Calculated properties

At the MACE-MPA-0 (machine-learned potential) level, NbTaN2 (niobium tantalum nitride) (No. 187) shows a C44 of 157.2 GPa, a Poisson's ratio (Voigt–Reuss–Hill average) of 0.279, a polycrystalline longitudinal elastic wave velocity vl of 7.065 km s⁻¹, a transverse sound velocity vt of the polycrystalline aggregate of 3.913 km s⁻¹ and a Debye temperature derived from elastic moduli of 586.6 K.
At the PBE+D3(BJ) level, 1T-PtSSe shows a C44 of 49.76 GPa and a mean carrier speed at the Fermi energy of 4.077 10⁵ m/s.
According to PET-MAD-S 1.6 (machine-learned potential), ZrTaCN (P4/mmm) has a C44 of 117.2 GPa, a Poisson's ratio (Voigt–Reuss–Hill average) of 0.235, a polycrystalline longitudinal elastic wave velocity vl of 6.356 km s⁻¹, a transverse sound velocity vt of the polycrystalline aggregate of 3.740 km s⁻¹ and a Debye temperature derived from elastic moduli of 543.0 K.
At the MACE-MPA-0 (machine-learned potential) level, cadmium thiogallate (CdGa2S4) shows a C44 of 32.42 GPa, a Poisson's ratio (Voigt–Reuss–Hill average) of 0.260, a polycrystalline longitudinal elastic wave velocity vl of 4.269 km s⁻¹, a transverse sound velocity vt of the polycrystalline aggregate of 2.430 km s⁻¹ and a Debye temperature derived from elastic moduli of 280.4 K. In the lab, CdGa2S4 (phase not stated) shows a Debye temperature of 394 K (100 K, calorimetric, effective value from heat capacity at the stated temperature).
According to PET-OMAD-S (machine-learned potential), Al3P2As (No. 164) has a C44 of 63.29 GPa, a Poisson's ratio (Voigt–Reuss–Hill average) of 0.291, a polycrystalline longitudinal elastic wave velocity vl of 6.565 km s⁻¹, a transverse sound velocity vt of the polycrystalline aggregate of 3.561 km s⁻¹ and a Debye temperature derived from elastic moduli of 463.9 K.
At the PET-MAD-S 1.6 (machine-learned potential) level, Mg5HgSe2Te4 (No. 156) shows a C44 of 10.99 GPa, a Poisson's ratio (Voigt–Reuss–Hill average) of 0.348, a polycrystalline longitudinal elastic wave velocity vl of 3.615 km s⁻¹, a transverse sound velocity vt of the polycrystalline aggregate of 1.743 km s⁻¹ and a Debye temperature derived from elastic moduli of 184.8 K.
According to LDA, Ba4TeSe3 (No. 221) has a C44 of 14.70 GPa, a Poisson's ratio (Voigt–Reuss–Hill average) of 0.265, a polycrystalline longitudinal elastic wave velocity vl of 3.746 km s⁻¹, a transverse sound velocity vt of the polycrystalline aggregate of 2.119 km s⁻¹ and a Debye temperature derived from elastic moduli of 212.2 K.
According to MACE-MPA-0 (machine-learned potential), MgSiN2 (P3m1) has a C44 of 25.19 GPa, a Poisson's ratio (Voigt–Reuss–Hill average) of 0.360, a polycrystalline longitudinal elastic wave velocity vl of 8.088 km s⁻¹, a transverse sound velocity vt of the polycrystalline aggregate of 3.783 km s⁻¹ and a Debye temperature derived from elastic moduli of 569.6 K. As measured, MgSiN2 (Pna21) has a Poisson's ratio of 0.246 (powder), a longitudinal speed of sound of 10.33 km/s (polycrystal), a transverse speed of sound of 5.99 km/s (polycrystal) and a Debye temperature of 900 K (polycrystal, from elastic constants).
At the PET-OMat-S (machine-learned potential) level, MgCdPbGeO6 (No. 146) shows a C44 of 53.79 GPa, a Poisson's ratio (Voigt–Reuss–Hill average) of 0.302, a polycrystalline longitudinal elastic wave velocity vl of 5.572 km s⁻¹, a transverse sound velocity vt of the polycrystalline aggregate of 2.969 km s⁻¹ and a Debye temperature derived from elastic moduli of 430.3 K.
At the PET-OMat-S (machine-learned potential) level, Nb3CP2 (R32) shows a C44 of 125.5 GPa.
According to PBE+D3, Cu2ZnGeTe4 (I-42m) has a C44 of 29.68 GPa, a Poisson's ratio (Voigt–Reuss–Hill average) of 0.342, a polycrystalline longitudinal elastic wave velocity vl of 3.945 km s⁻¹, a transverse sound velocity vt of the polycrystalline aggregate of 1.932 km s⁻¹ and a Debye temperature derived from elastic moduli of 214.3 K.
According to PBEsol, fcc Ir (Fm-3m) has a C44 of 284.9 GPa, a Poisson's ratio (Voigt–Reuss–Hill average) of 0.240, a polycrystalline longitudinal elastic wave velocity vl of 5.623 km s⁻¹, a transverse sound velocity vt of the polycrystalline aggregate of 3.287 km s⁻¹ and a Debye temperature derived from elastic moduli of 449.3 K. In experiments on Ir (Fm-3m), the C44 is 262 GPa (fcc), the Poisson's ratio is 0.26, the longitudinal speed of sound is 5.444 km/s (298 K, quasi-isotropic), the transverse speed of sound is 3050 m/s (fcc) and the Debye temperature is 420 K (calorimetric, limit T to 0 K).
At the SevenNet-l3i5+D3(BJ) (machine-learned potential) level, Cs2PbCl3I3 (No. 160) shows a C44 of 3.86 GPa.
According to SevenNet-0 (machine-learned potential), Ti2CO (P-6m2) has a C44 of 88.01 GPa, a Poisson's ratio (Voigt–Reuss–Hill average) of 0.286, a polycrystalline longitudinal elastic wave velocity vl of 8.490 km s⁻¹, a transverse sound velocity vt of the polycrystalline aggregate of 4.651 km s⁻¹ and a Debye temperature derived from elastic moduli of 715.0 K.
According to EAM (force field), CoNiCu (P3m1) has a C44 of 60.02 GPa, a Poisson's ratio (Voigt–Reuss–Hill average) of 0.302, a polycrystalline longitudinal elastic wave velocity vl of 5.282 km s⁻¹, a transverse sound velocity vt of the polycrystalline aggregate of 2.810 km s⁻¹ and a Debye temperature derived from elastic moduli of 417.1 K.
According to SevenNet-l3i5 (machine-learned potential), AuGaSe2 (gold gallium selenide) (No. 156) has a C44 of 6.32 GPa.
According to MACE-MPA-0 (machine-learned potential), NaLaTi2O6 (sodium lanthanum titanate) (No. 123) has a C44 of 86.46 GPa, a Poisson's ratio (Voigt–Reuss–Hill average) of 0.284, a polycrystalline longitudinal elastic wave velocity vl of 8.029 km s⁻¹, a transverse sound velocity vt of the polycrystalline aggregate of 4.411 km s⁻¹ and a Debye temperature derived from elastic moduli of 640.1 K.
According to PET-OMat-S (machine-learned potential), CrNiSb (chromium nickel antimonide) (No. 189) has a C44 of 27.64 GPa.
According to LDA, InGaAlAs3 (P3m1) has a C44 of 32.11 GPa, a Poisson's ratio (Voigt–Reuss–Hill average) of 0.270, a hardness (Vickers, empirical estimate) of 5.547 GPa, a polycrystalline longitudinal elastic wave velocity vl of 4.817 km s⁻¹, a transverse sound velocity vt of the polycrystalline aggregate of 2.702 km s⁻¹ and a Debye temperature derived from elastic moduli of 310.4 K.
At the MACE-MPA-0 (machine-learned potential) level, the Fe-Pt-Pd compound Fe2PtPd (No. 123) shows a C44 of 99.74 GPa, a Poisson's ratio (Voigt–Reuss–Hill average) of 0.310, a polycrystalline longitudinal elastic wave velocity vl of 4.833 km s⁻¹, a transverse sound velocity vt of the polycrystalline aggregate of 2.537 km s⁻¹ and a Debye temperature derived from elastic moduli of 349.9 K.
At the PBEsol level, Hg4S3Se (No. 156) (remark: doubtful) shows a C44 of 12.96 GPa, a Poisson's ratio (Voigt–Reuss–Hill average) of 0.382, a polycrystalline longitudinal elastic wave velocity vl of 3.154 km s⁻¹, a transverse sound velocity vt of the polycrystalline aggregate of 1.378 km s⁻¹ and a Debye temperature derived from elastic moduli of 156.0 K.
At the r2SCAN level, face-centered cubic gold shows a C44 of 26.19 GPa, a Poisson's ratio (Voigt–Reuss–Hill average) of 0.443, a polycrystalline longitudinal elastic wave velocity vl of 3.106 km s⁻¹, a transverse sound velocity vt of the polycrystalline aggregate of 0.995 km s⁻¹ and a Debye temperature derived from elastic moduli of 129.8 K. In experiments on Au (Fm-3m), the C44 is 45.4 GPa (single crystal, 0 K), the Poisson's ratio is 0.44 (polycrystal, 295 K), the longitudinal speed of sound is 3.24 km/s (approximate), the transverse speed of sound is 1200 m/s (293 K, hard drawn) and the Debye temperature is 170 K (fcc, 298 K).
At the AM05 level, the Ni-In compound NiIn2 (No. 225) shows a C44 of 33.54 GPa, a Poisson's ratio (Voigt–Reuss–Hill average) of 0.315, a polycrystalline longitudinal elastic wave velocity vl of 4.118 km s⁻¹, a transverse sound velocity vt of the polycrystalline aggregate of 2.138 km s⁻¹ and a Debye temperature derived from elastic moduli of 265.9 K.
According to PBEsol, Sn3S2Se (No. 164) has a C44 of 50.54 GPa, a Poisson's ratio (Voigt–Reuss–Hill average) of 0.278, a polycrystalline longitudinal elastic wave velocity vl of 4.199 km s⁻¹, a transverse sound velocity vt of the polycrystalline aggregate of 2.328 km s⁻¹ and a Debye temperature derived from elastic moduli of 265.8 K.